Calculated properties

CGeSi14 (P-42m, #111), As incorporated on the Si sublattice (AsSi) (site 4 of 5), 1 in 28; r²SCAN (remark: doubtful); substitution energy: 0.53 eV
Fe2MnO4 (Fd-3m, #227); PBEsol; volumetric mass density: 5.692 g/cm³; average nearest-neighbour interatomic distance: 1.935 angstrom; a: 8.135 angstrom; mean Mn–neighbor distance (4 nearest neighbors): 1.943 angstrom [measured: density = 5 g/cm³ (spinel, X-ray density), a = 8.499 Å (jacobsite, spinel, 298 K, X-ray diffraction)]
PbBaSO5 (Cm, #8); PBE; harmonic average of the effective mass of holes over crystal directions: 2.500 m₀; Pb2SO5–Ba2SO5 mixing energy (C2/m endmembers as reference): -44.97 meV/atom
NiCoTiSi6 (Cm, #8), Ag incorporated on the Ni sublattice (AgNi), 1 in 4; LDA; substitution energy: 2.98 eV
InAlN2 (R3m), (11-20) surface, 6.6 Å film; PBEsol; computed Eg (direct): 1.212 eV [measured: Al0.5In0.5N (alloy, wurtzite, P63mc): optical gap = 2.56 eV (film, sputtered on sapphire, degenerate n-type 10^20-10^21 cm-3, Burstein-Moss shifted)]
CoZrH3 (Cmcm, #63); PBE; a: 3.533 angstrom; lattice parameter b: 10.38 angstrom; unit-cell parameter c: 4.321 angstrom; volumetric mass density: 6.418 g/cm³; average nearest-neighbour interatomic distance: 1.748 angstrom; shortest interatomic distance d_min: 1.613 angstrom [measured: a = 3.527, b = 10.463, c = 4.343 Å (powder, 298 K, diffraction, on the paper's own axes), density = 6.5 g/cm³]
Sn2Ag (Fm-3m, #225), In incorporated on the Sn sublattice (InSn), 1 in 16; r²SCAN+D3(BJ)+SOC (remark: doubtful); electronic DOS in a window of about ±0.4 eV centered on the Fermi energy: 0.462 states/eV per atom
CoNi2Si6 (Immm); PET-OMat-S (machine-learned potential); formation energy from the elements: -0.41 eV per atom
3R-MoS2 (R3m), sheet, 1 layer; PBE+D2; VBM depth below vacuum: 5.91 eV [measured: MoS2 (2H monolayer, P63/mmc): ionisation energy = 6.02 eV (monolayer, UPS)]
ordered Ge0.5Si0.5O2 (P2_1/c, #14), (010) surface plane, 4.3 Å film; PBEsol; VBM depth below vacuum: 8.68 eV
ordered Hf0.5Ti0.5O2 (P2_1/m, #11); HSE03; computed band gap: 4.91 eV [measured: Hf0.5Ti0.5O2 (orthorhombic, Pbcn): optical gap = 3.42 eV (film, annealed, indirect allowed transition, XPS Hf:Ti 0.38:0.62, optical absorption)]
SnSi3CGe3 (Amm2, #38); HSE06; computed band gap: 0.24 eV
ordered Cd0.6Hg0.4S0.6Se0.4 (R3m, #160), (11-20) surface plane, 4.3 Å film; PBE+D3(BJ); computed Eg (direct): 1.774 eV
ScAlN2 (P3m1), C substituting for N (next to 1 Al and 3 Sc), 1 in 18; r²SCAN (remark: doubtful: it includes the strain energy of another functional's geometry); substitution energy: 5.08 eV
NbTi2N3 (Immm, #71), (001) surface plane, 9.1 Å film; PBEsol; surface energy σ: 2.75 J/m2
α-MoNa2O4; PBE; atomic volume: 14.0 Å3/atom [measured: volume = 13.50 Å³/atom (298 K, diffraction)]
LaCeNi5Cu5 (Amm2); PBE; mean Ce–neighbor distance (18 nearest neighbors): 3.110 angstrom
Rb2KB2Ta3O12 (Amm2, #38); mBJ; CBM effective mass: 0.73 m₀
Al3GaAs4 (Cm); PBEsol+D3; formation energy from the elements: -0.41 eV per atom
InGaAlSb3 (P3m1), (11-20) surface, 6.6 Å film; PBEsol; average nearest-neighbour interatomic distance: 2.684 angstrom; slab thickness between the outermost nuclei: 5.237 angstrom; shortest interatomic distance d_min: 2.637 angstrom
Nb4N5 (I4/m); RPBE (remark: doubtful: it includes the strain energy of another functional's geometry); formation energy from the elements: -0.90 eV per atom
VWS4 (P-6m2, #187); PBE+D3(BJ); electronic DOS in a window of about ±0.4 eV centered on the Fermi energy: 0.296 states/eV per atom; spin polarization around the Fermi energy: -19.15 %; maximum site-projected spin moment: 0.606 μB
LaYCu2Sb4 (P4mm), Zr substituting for La, 1 in 4; PBEsol; a: 4.275 angstrom; unit-cell parameter c: 9.816 angstrom; avg. dopant–NN distance (12 neighbors): 3.202 angstrom; change in cell volume per atom: -2.304 %
Cu2As (P4/nmm); PBE+D3(BJ); electronic DOS in a window of about ±0.2 eV centered on the Fermi energy: 0.355 states/eV per atom